Fr₂VBr₆ (Fm-3m), gallium substitutional on vanadium, on 1 of 4 sublattice sites / r2SCAN (remark: doubtful: the cells may be in different spin or electronic states, so their differences needn't come from the stated change) / density of states within about 0.4 eV of the Fermi level: 0.593 states/eV per atom / spin polarisation near the Fermi level: 27.75 %
Rb₂MgCl₂I₂ (I4/mmm) / SevenNet-l3i5+D3(BJ) (machine-learned potential) / lowest optical phonon at the zone centre (negative if imaginary): 39.09 cm⁻¹
Cs2MgBr4 (I4/mmm), (100) surface, 8.0 Å film / SCAN+rVV10 (remark: doubtful: it includes the strain energy of another functional's geometry) / surface energy: 0.2 J/m2
Y₃Ag₄InS₈ (C2/m), mercury substitutional on silver (site 1 of 3), on 1 of 8 sublattice sites / r2SCAN0 / calculated gap between filled and empty levels: 0.000 eV
SnSi₄C₃Ge₂ (P3m1), phosphorus substitutional on carbon (next to 1 Si), on 1 of 9 sublattice sites / LDA / density of states within about 0.4 eV of the Fermi level: 0.181 states/eV per atom
Sc₂Pd₂Pb (P4/mbm) / PBEsol / bulk modulus: 106 GPa
ordered PtS₀.₅Se₁.₅, sheet / HSE06 (remark: doubtful) / ionization energy: 6.4 eV
ordered In₀.₂Ga₀.₂Al₀.₆P (Cm), neutral hydrogen interstitial, 30-atom simulation cell, with respect to the elemental phases / r2SCAN+D4 (remark: doubtful: it includes the strain energy of another functional's geometry) / formation energy: 1.9 eV
Y₂VIr₂Rh (C2/m) / PET-OMAD-S (machine-learned potential) / transverse speed of sound in a polycrystal: 2.355 km/s / elastic Debye temperature: 304.1 K
Pb2CGe (R3m), (11-20) surface, 6.1 Å film / r2SCAN / density of states within about 0.2 eV of the Fermi level: 0.315 states/eV per atom
CoPt2Cu (I4/mmm), (100) surface, 7.6 Å film / vdW-DF-C09 / net magnetic moment: 0.7 μB/atom
(001) ordered Rb₀.₈K₀.₂I surface (I4/mmm), thickness t = 18.1 Å / N12 / ionization energy: 5.3 eV
TaPd8 (I4/mmm), (100) surface, 16.5 Å film / r2SCAN / work function: 4.7 eV
galena (lead sulphide) / LDA / volume: 25 Å³/atom; vs experimental value: volume = 26.06 Å³/atom (250 K, diffraction)
Ca₂MgGa₃Al₄ (P-4m2), neutral magnesium-on-calcium antisite, periodic cell with 30 atoms / r2SCAN / density of states within about 0.4 eV of the Fermi level: 0.259 states/eV per atom
(101) Ir₃Si surface (I4/mcm), thickness t = 4.4 Å / SevenNet-l3i5 (machine-learned potential) / surface energy: 2.1 J/m2